DFT results

Q: What does DFT (PBEsol) give for Sn5SiGe6 (space group P3m1) (+3% biaxial strain in the (11-20) plane)?
A: The lattice constant a is 4.301 Å, the lattice constant c is 21.81 Å, the density is 5.153 g/cm³, the mean distance to the nearest neighbour is 2.591 Å, the shortest distance from Si to its first shell of neighbours is 2.544 Å and the longest distance from Si to its first shell of neighbours is 2.645 Å.

Q: What does r2SCAN meta-GGA give for RuCoNi2Si8 (space group P4/mmm) (remark: doubtful: it includes the strain energy of another functional's geometry)?
A: The formation energy is -0.38 eV per atom.

Task: estimate the DFT-LDA result for diyttrium triselenide (Y₂Se₃) (space group R3̄m).
Answer: volume 26.5 Å³ per atom

Q: What does PET-OMat-S (machine-learned potential) give for GeSi₅C₆ (space group P31m) (on the lattice of SnSi5C6) (remark: without LO-TO splitting)?
A: The highest zone-center phonon is 773 cm⁻¹.

Q: What does DFT-LDA give for Hf₃SnO₈ (space group P3m1)?
A: The hole mass (harmonic mean over directions) is 1.661 m_e.

Task: estimate the DFT (PBE) result for HfCoGe2Si2 (space group R3m) (-3% biaxial strain in the (11-20) plane, other dimensions held) (remark: doubtful).
Answer: energy relative to the unstrained cell 31.22 meV/atom

Q: What does r2SCAN meta-GGA give for Ti₃Hf₃N₄O₆ (space group Cm)?
A: The volume is 12.6 Å³ per atom.

Task: estimate the DFT (PBE) result for Ag9InSn2 (space group P-6m2) (+2.4% biaxial strain in the (11-20) plane, other dimensions held).
Answer: density of states within about 0.4 eV of the Fermi level 0.328 states/eV per atom, energy relative to the unstrained cell 9.588 meV/atom and mean in-plane stress, positive in tension 3.130 GPa

Task: estimate the DFT (PBEsol) result for NbTaO₅ (space group Pm) (-1% biaxial strain in the (001) plane).
Answer: energy relative to the unstrained cell 3.903 meV/atom and mean in-plane stress, positive in tension -4.064 GPa

Task: estimate the DFT (PBEsol) result for PtPd₅Ge₃ (space group Amm2) (+3% biaxial strain in the (001) plane).
Answer: computed band gap 0.00 eV

Q: What does PET-OMat-S (machine-learned potential) give for Ta₅N₆ (space group P6₃/mcm) (+1.6% uniaxial strain along [11-20])?
A: The volume is 11.2 Å³ per atom.
In experiments on unstrained Ta5N6 (P63/mcm), the volume is 10.92 Å³/atom (diffraction).

Q: What does r2SCAN meta-GGA give for Nb₃Al₃N₈ (space group P6̄) (remark: doubtful: it includes the strain energy of another functional's geometry)?
A: The formation energy is -1.19 eV per atom.

Task: estimate the DFT (PBEsol) result for LiCsSe₂ (space group P6₃/mmc).
Answer: computed smallest direct gap 1.386 eV

Q: What does r2SCAN meta-GGA give for AlGaNAs (space group P3m1)?
A: The formation energy is -0.34 eV per atom.

Task: estimate the GW (G0W0 from PBE) result for cubic SrTiO3 (space group Pm-3m) (+1.5% uniaxial strain along [001], other dimensions held).
Answer: computed band gap 3.11 eV
Experiment gives unstrained SrTiO3 (Pm-3m) a band gap of 3.2 eV (bulk).

Task: estimate the PET-OMat-S (machine-learned potential) result for TiO2 (space group C2/c).
Answer: volume 17.0 Å³ per atom
As measured, TiO2 (P42/mnm) has a volume of 10.41 Å³/atom (diffraction).